Simulation summary

DFT-PBE gives In2AlGaO6 in R3 ((0001) plane strained biaxially by -3%, remaining dimensions unchanged) an average distance from each atom to its closest neighbor of 1.937 Å, a shortest center-to-vertex distance in the Ga coordination polyhedron of 1.930 Å and a maximum distance from Ga to its first-shell neighbors of 2.073 Å.
DFT-PBE gives MgCd2ZnO4 in P3m1 ((11-20) plane strained biaxially by -1.5%, remaining dimensions unchanged) a calculated band-gap energy of 0.40 eV.
DFT-PBE predicts that Ti2CoSi in F-43m has a maximum spin magnetic moment on a single atom of 1.161 μB.
WC predicts that Ni3Ag3In2 in R3m (at 3 GPa) has an average DOS within approximately ±0.2 eV of the Fermi level of 0.609 states/eV per atom.
PBE+D3 predicts that NaGaSeTe in P6_3mc has an average DOS within approximately ±0.2 eV of the Fermi level of 0.961 states/eV per atom.
GFN1-xTB (tight binding) predicts that GaAlAs2 in P3m1 (+3.6% (0001) biaxial strain) has a total energy per atom referenced to zero strain of 21.73 meV atom⁻¹ and a mean in-plane stress σ∥ (positive = tensile) of 3.903 GPa.
DFT-PBE gives GaAlP2 in P3m1 (-1% uniaxial strain along [1-100]) a volume per atom of 21.0 Å3/atom.
DFT (r2SCAN) predicts that SnGeO4 in R-3m has a formation energy of -1.50 eV/atom.
HSE06@PBE predicts that Hg2ClI in I4mm has a calculated minimum direct band gap of 3.386 eV.
DFT (r2SCAN) gives HfGeO4 (hafnium germanate) in I4_1md a harmonic mean of the directional hole effective masses of 1.754 mₑ, a GH of 108.1 GPa, a Young's modulus (Voigt–Reuss–Hill average) of 279.5 GPa, an elastic constant C11 of 430.0 GPa and an elastic constant C12 of 36.77 GPa.
vdW-DF2 gives PtSiCSn in P3m1 a volume per atom of 18.6 Å3/atom.
HSE06+D3(BJ) gives GaN in P63/mmc a calculated band-gap energy of 2.39 eV. When GaN (phase not stated) is measured, the band gap is 3.5 eV (direct, at low temperature).
PET-OMat-S (machine-learned potential) predicts that Ag3CuSn4 in P-3m1 has a lowest zone-centre optic mode frequency (negative when imaginary) of 42.34 cm^-1.
DFT-PBE predicts that Sr4PdPb in Pmn2_1 (uniaxial strain ∥ [010]: -1.2%) has a unit-cell parameter a of 5.365 Å, a b lattice parameter of 8.224 Å, a lattice parameter c of 10.09 Å, a D_calc of 4.955 g cm⁻³, an average distance from each atom to its closest neighbor of 3.240 Å and a shortest center-to-vertex distance in the Pb coordination polyhedron of 3.406 Å.
DFT-PBE gives Li7TaO6 in R3 a unit-cell parameter a of 5.573 Å, a lattice parameter c of 14.71 Å, a D_calc of 4.098 g cm⁻³, an average distance from each atom to its closest neighbor of 1.936 Å, a shortest center-to-vertex distance in the Ta coordination polyhedron of 1.998 Å and a maximum distance from Ta to its first-shell neighbors of 2.047 Å.
DFT-PBE predicts that Pt2Mo-type VNi2 in Immm (P = 4.5 GPa) has a unit-cell parameter a of 2.515 Å, a b lattice parameter of 3.543 Å, a lattice parameter c of 7.559 Å, a D_calc of 8.297 g cm⁻³, an average distance from each atom to its closest neighbor of 2.505 Å and a shortest center-to-vertex distance in the Ni coordination polyhedron of 2.503 Å. In experiments on VNi2 (Immm), a = 2.559, b = 3.549, c = 7.641 Å (diffraction, on the paper's own axes).